Calculated properties

LaTaP2 in R-3m by PET-MAD-S 1.6 (machine-learned potential) → G_Hill 68.34 GPa, VRH Young's modulus 171.4 GPa, second-order elastic constant C11 202.1 GPa, second-order elastic constant C12 55.85 GPa, second-order elastic constant C13 86.73 GPa, second-order elastic constant C33 181.7 GPa
InScAl2N4 in I-4m2 by SCAN (remark: doubtful) → hole effective mass mh* harmonically averaged over directions 0.581 m₀
CuAlS2 in P-4m2 by r²SCAN → length of lattice vector a 3.706 Å, unit cell dimension c 5.323 Å, calculated density 3.512 g/cc, average nearest-neighbor distance ⟨dNN⟩ 2.276 Å [observed: CuAlS2 (chalcopyrite, I-42d): density = 3.47 g/cm³]
BaAuP in I-4m2 by HSE06 → K0 61 GPa
iron(III) oxide bromide in P2/c by LDA → largest on-site spin moment 3.160 μ_B
UHf2O6 in C2/m by HSE06 → magnetic moment 0.22 Bohr magnetons per atom
Ag2CrO2 in P-3m1, uud state by PBEsol → DOS near EF (about ±0.4 eV) 0.525 states/eV per atom, spin polarization near the Fermi level 16.27 %, largest on-site spin moment 2.465 μ_B
beta-gallium monosulfide in P6_3/mmc by HSE06+D3 → length of lattice vector a 3.584 Å, unit cell dimension c 15.80 Å, calculated density 3.847 g/cc, average nearest-neighbor distance ⟨dNN⟩ 2.327 Å, d_min(S–first shell) 2.327 Å, longest S bond length in the first coordination shell 2.327 Å [observed: a = 3.586 Å (GaS type), density = 3.864 g/cm³]
La2Cu3Sn6 in I4mm by PBEsol → ΔHf -0.45 eV atom⁻¹
Al2PN in Amm2 by HSE12s → calculated minimum direct band gap 1.079 eV
Y4Au2ZnGa in R-3m by SOGGA → average volume per atom 22.1 Å^3/atom
KPbGeO3F in P-6m2 by r2SCAN0 → calculated minimum direct band gap 5.459 eV
Cu4FeSi2S7 in C2 by r²SCAN (remark: not the ground state) → magnetic moment 0.29 Bohr magnetons per atom
Pb5Se5O in C2/m by GFN1-xTB (tight binding) → lowest optical phonon frequency at Γ (imaginary shown as negative) -296.2 1/cm
ZrSiC2 in P6_3mc by GLLB-SC → electron effective mass m* 0.53 m₀
KIrO2 in P-3m1 by GAM (remark: without LO-TO splitting) → highest phonon wavenumber at q = 0 (without LO–TO splitting) 441 1/cm
cubic antiperovskite Ba3SnO, +3% uniaxial strain parallel to [001] by r²SCAN → average volume per atom 33.2 Å^3/atom [observed: unstrained Ba3SnO (Pm-3m): volume = 32.34 Å³/atom (diffraction)]
yttrium(III) phosphate in P6_222 by evGW@r2SCAN → calculated minimum direct band gap 8.160 eV [observed: YPO4 (I41/amd): optical gap = 8.55 eV (powder, 7 K, exciton peak in VUV luminescence excitation spectrum)]
A15 elemental iron by HSE06 → second-order elastic constant C44 24.05 GPa, largest on-site spin moment 3.164 μ_B, ν (Hill average) 0.353, speed of sound (longitudinal, polycrystalline) 5.364 km s⁻¹, aggregate shear-wave velocity VS 2.559 km s⁻¹, θD^el 366.9 K [observed: Fe (Im-3m): longitudinal speed of sound = 5960 m/s (298 K, Armco iron), transverse speed of sound = 3230 m/s, or 3.23 km/s (from measured elastic properties); Fe (bcc, Im-3m): Poisson's ratio = 0.293; Fe (phase not stated): Debye temperature = 453 K (calorimetric, average over temperature range); Fe (γ (fcc), Fm-3m): ordered moment = 0.7 μB (for Fe, approximate, metastable γ-Fe at low temperature)]
NiAs-type scandium monotelluride, under biaxial strain of -1.5% in the (10-10) plane, other dimensions fixed by PBEsol → reflectance R at λ = 589 nm 30.78 %, refractive index at 589 nm 2.188, absorption index k at 589 nm 1.575, refractive index at 193 nm 1.793, absorption index k at 193 nm 2.293
Mg6SSeTe4 in P3m1, [0001], [11-20] shear strain component = +1.12% by r²SCAN → electron effective mass m* 0.28 m₀
Cd3HgSe2Te2 in Amm2 by PBEsol → ΔHf -0.38 eV atom⁻¹
Zr2O in P-3m1 by PBEsol → ΔHf -1.87 eV atom⁻¹
Pd2AuSn in P4/mmm by PBEsol → second-order elastic constant C33 177.2 GPa, second-order elastic constant C44 23.12 GPa, ν (Hill average) 0.434, speed of sound (longitudinal, polycrystalline) 3.793 km s⁻¹, aggregate shear-wave velocity VS 1.291 km s⁻¹, θD^el 171.6 K